alpha-tin monosulfide (at 3 GPa) was studied in r2SCAN (remark: without LO-TO splitting), where its highest phonon wavenumber at q = 0 (without LO–TO splitting) equals 297 cm-1.

Within WC, Mg4LaCd (P4/mmm) (remark: without LO-TO splitting) is found to have a highest phonon wavenumber at q = 0 (without LO–TO splitting) of 247 cm-1.

LiNbOsSn (F-43m) was studied in r2SCAN (remark: without LO-TO splitting), where its highest phonon wavenumber at q = 0 (without LO–TO splitting) equals 404 cm-1.

Experimentally, TiCoSb (F-43m) has a highest zone-centre phonon of 264 cm⁻¹ (half-Heusler, 300 K, Raman spectroscopy). half-Heusler titanium cobalt antimonide (F-43m, cubic) was studied in PBEsol (remark: without LO-TO splitting), where its highest phonon wavenumber at q = 0 (without LO–TO splitting) equals 265 cm-1.

Pd7Cd (Fm-3m, cubic) (uniaxial strain ε = +2.4% along [110]) was studied in HSE06 (remark: without LO-TO splitting), where its highest phonon wavenumber at q = 0 (without LO–TO splitting) equals 218 cm-1.

hexagonal yttrium disilicide was studied in HSE06 (remark: without LO-TO splitting), where its highest phonon wavenumber at q = 0 (without LO–TO splitting) equals 419 cm-1.

Within HSE06, CrB-type tungsten monoboride (uniaxial strain ε = -2.4% along [010]) (remark: without LO-TO splitting) is found to have a highest phonon wavenumber at q = 0 (without LO–TO splitting) of 652 cm-1.

Within PBEsol, MnNi3S4 (P-43m, cubic) ((110) biaxial strain, ε = -0.75%) (remark: without LO-TO splitting) is found to have a highest phonon wavenumber at q = 0 (without LO–TO splitting) of 441 cm-1.

Within PBEsol, ordered Sn0.5Si0.5O2 (Cmmm, orthorhombic) (at 5 GPa) (remark: without LO-TO splitting) is found to have a highest phonon wavenumber at q = 0 (without LO–TO splitting) of 853 cm-1.

Within PBEsol, K4NiP2S8 (P-1) (remark: without LO-TO splitting) is found to have a highest phonon wavenumber at q = 0 (without LO–TO splitting) of 583 cm-1.

Within SevenNet-l3i5 (machine-learned potential), La2MgZnN (P4/mmm, tetragonal) (remark: without LO-TO splitting) is found to have a highest phonon wavenumber at q = 0 (without LO–TO splitting) of 431 cm-1.

Within HSE06, Ca3Ag2Zn2P4 (P-3m1, trigonal) (remark: without LO-TO splitting) is found to have a highest phonon wavenumber at q = 0 (without LO–TO splitting) of 301 cm-1.

When unstrained ZnS (F-43m) is measured, the highest zone-centre phonon is 276.9 cm⁻¹ (inelastic neutron scattering at room temperature). zinc sulfide (P3m1, trigonal) ((11-20) biaxial strain, ε = +1%) was studied in r2SCAN (remark: without LO-TO splitting), where its highest phonon wavenumber at q = 0 (without LO–TO splitting) equals 337 cm-1.

As measured, unstrained GaP (zinc blende, F-43m) has a highest zone-centre phonon of 367.3 cm⁻¹ (300 K, Raman scattering). Within r2SCAN, 2H-gallium phosphide ((11-20) biaxial strain, ε = -1.5%) (remark: without LO-TO splitting) is found to have a highest phonon wavenumber at q = 0 (without LO–TO splitting) of 390 cm-1.

Within HSE06, TiAuCuZn (F-43m, cubic) (remark: without LO-TO splitting) is found to have a highest phonon wavenumber at q = 0 (without LO–TO splitting) of 227 cm-1.

Within PBEsol, B3AlP2Sb2 (P3m1) (remark: without LO-TO splitting) is found to have a highest phonon wavenumber at q = 0 (without LO–TO splitting) of 690 cm-1.